## RuCoSi2 (space group P21)
PBEsol results
density of states within about 0.2 eV of the Fermi level: 0.562 states/eV per atom
spin polarisation near the Fermi level: -13.85 %
largest spin moment on one atom: 0.603 μB

## Zr3Si3N8 (space group Pm)
r2SCAN results
remark: doubtful: it includes the strain energy of another functional's geometry
formation energy: -1.3 eV per atom

## VWS4 (space group P-6m2), neutral Cu interstitial defect (Cu_i), 24-atom cell, chemical potentials of the pure elements
LDA results
remark: doubtful: it includes the strain energy of another functional's geometry
formation energy: -0.4 eV

## B1 CsI
r2SCAN results
calculated band gap: 4.5 eV
observed: CsI (Pm-3m): band gap 6.2 eV

## NbMnC (space group Pnc2), N substituting for C (next to 2 Mn and 4 Nb), 1 in 8
PBEsol results
lattice constant a: 5.088 Å
lattice constant b: 4.622 Å
lattice constant c: 5.910 Å
mean distance from the doped site to its 6 nearest neighbours: 2.076 Å
change in volume per atom: -0.212 %

## TiHfS2Se2 (space group P2/m), 2D sheet, 1-layer
PBE+D3(BJ) results
density of states within about 0.2 eV of the Fermi level: 0.116 states/eV per atom

## BaHCl (space group P4/nmm), (100) slab, 8.7 Å thick
PBEsol results
electron affinity: 1.3 eV

## 2H-SiC (space group P63mc), (10-10) surface, 5.3 Å film, hydrogen-capped
HSE06@PBE results
calculated band gap: 4.5 eV
observed: bulk SiC (2H, P63mc): band gap 3.2 eV

## SnSiGe2 (space group P3m1), (11-20) slab, hydrogen-terminated film, 6.2 Å thick
WC results
ionization energy: 4.9 eV

## baddeleyite-type HfO2, Cu-on-Hf substitution (CuHf), substituted fraction x = 1/8
SevenNet-0 (machine-learned potential) results
substitution energy: 11.7 eV

## Zn3SiGe2Cl18, 2D sheet
PBE results
remark: doubtful: the cell and its end members may not have kept one structure
energy of mixing from ZnGeCl6 and ZnSiCl6 as such sheets: 0.039 meV/atom

## Al2AsP (space group P-4m2)
PBE results
calculated widest gap near the Fermi level: 1.176 eV
calculated gap between filled and empty levels: 1.176 eV

## SnGe2Se2Te (space group P3m1), (11-20) slab, 6.2 Å thick
HSEsol results
ionization energy: 5.2 eV

## In2NAs (space group P3m1), (11-20) slab, 5.8 Å thick
PBEsol results
electron affinity: 4.6 eV

## YInN2 (space group I41/amd), (001) surface, 11.6 Å film
LAK results
remark: doubtful: it includes the strain energy of another functional's geometry
surface energy: 0.9 J/m²

## Bi2Pb2Te5 (space group Cm)
PBEsol results
lattice constant a: 14.05 Å
lattice constant b: 6.325 Å
lattice constant c: 9.927 Å
density: 7.787 g/cm³
mean distance to the nearest neighbour: 3.063 Å
β of the conventional cell: 134.7 °
observed: Bi2Pb2Te5 (Pb2Bi2Se5 type, P-3m1): density 8.1 g/cm³ (film, from lattice parameters, electron diffraction)